{"compound": "ZrTi2PdSi4", "space_group": "Pm", "system": "+0.5% equibiaxial strain in (010)", "method": "PBEsol", "calculated band gap [eV]": 0.00}
{"compound": "Se", "space_group": "P3121", "system": "-1% biaxial strain in the (0001) plane", "method": "HSE06", "calculated band gap [eV]": 1.01, "experimental value": "unstrained Se (hexagonal, P3121): band gap 1.74 eV (300 K, direct)"}
{"compound": "BiNbO4", "space_group": "Cmmm", "system": "at 16 GPa", "method": "GW (G0W0 from PBE)", "calculated band gap [eV]": 1.64, "experimental value": "BiNbO4 (phase not stated) at ambient pressure: band gap 3.5 eV"}
{"compound": "CdZnSSe", "space_group": "P3m1", "method": "PBE0", "calculated band gap [eV]": 2.39, "experimental value": "Cd0.5Zn0.5S0.5Se0.5 (wurtzite, P63mc): band gap 2.45 eV (film, 300 K, optical transmission)"}
{"compound": "Zr3TiO8", "space_group": "I-42m", "method": "PBEsol", "calculated band gap [eV]": 3.36}
{"compound": "cubic perovskite PbZrO3", "method": "r²SCAN", "calculated band gap [eV]": 2.85}
{"compound": "CaPb2Bi2", "space_group": "P-3m1", "method": "HSE06", "calculated band gap [eV]": 0.00}
{"compound": "CaBe3O4", "space_group": "P-62c", "method": "HSE06", "calculated band gap [eV]": 5.37}
{"compound": "ordered W0.75Mo0.25S2", "space_group": "P-6m2", "system": "-2.25% (0001) biaxial strain, out-of-plane dimension fixed", "method": "HSE06@PBE", "calculated band gap [eV]": 1.30, "experimental value": "W0.75Mo0.25S2 (alloy, P63/mmc): band gap 2.27 eV (1 layer, 300 K, scanning tunnelling spectroscopy)"}
{"compound": "TaSbO5", "space_group": "I4mm", "method": "PBE", "calculated band gap [eV]": 1.73}
{"compound": "MgCd2ZnO4", "space_group": "P3m1", "method": "HSE06@PBE", "calculated band gap [eV]": 1.45}
{"compound": "Ti3Pt3GeSi2", "space_group": "P-62m", "system": "+2% biaxial strain in the (0001) plane", "method": "PBEsol", "calculated band gap [eV]": 0.00}
{"compound": "sphalerite (ZnS)", "system": "-0.5% equibiaxial strain in (111)", "method": "HSE06@PBE", "calculated band gap [eV]": 3.43, "experimental value": "unstrained ZnS (sphalerite, F-43m): band gap 3.54 eV (298 K)"}
{"compound": "GeSiCSn", "space_group": "P-4m2", "method": "LDA", "calculated band gap [eV]": 0.00}
{"compound": "GeSb2Se2Te2", "system": "isolated sheet", "method": "SCAN", "calculated band gap [eV]": 0.67}
{"compound": "Ta2WCN2", "space_group": "Pm", "system": "+2.4% equibiaxial strain in (010)", "method": "PBE", "calculated band gap [eV]": 0.00}
{"compound": "AgIn", "space_group": "Cmmm", "method": "PBEsol", "calculated band gap [eV]": 0.00}
{"compound": "NaLiCu2Se2", "space_group": "Immm", "method": "PBE0", "calculated band gap [eV]": 2.59}
{"compound": "Co2TiAg", "space_group": "Pmm2", "system": "lattice parameters set to Co2NiAg values", "method": "r²SCAN", "calculated band gap [eV]": 0.00}
{"compound": "Li6SiMoO8", "space_group": "Pm", "method": "HSE06@PBE", "calculated band gap [eV]": 4.65}
{"compound": "Sr2TiSnO6", "space_group": "P4/mmm", "system": "+3.38% shear strain between [001] and [100]", "method": "HSEsol", "calculated band gap [eV]": 4.38}
{"compound": "ordered Sc3Mg0.5Cd0.5C", "space_group": "Fm-3m", "system": "+1.5% equibiaxial strain in (001)", "method": "PBE", "calculated band gap [eV]": 0.00}
{"compound": "SnPbGe2", "space_group": "P-4m2", "method": "optB86b-vdW", "calculated band gap [eV]": 0.00}
{"compound": "Sn3ZnO4", "space_group": "Pm-3m", "method": "LDA", "calculated band gap [eV]": 0.00}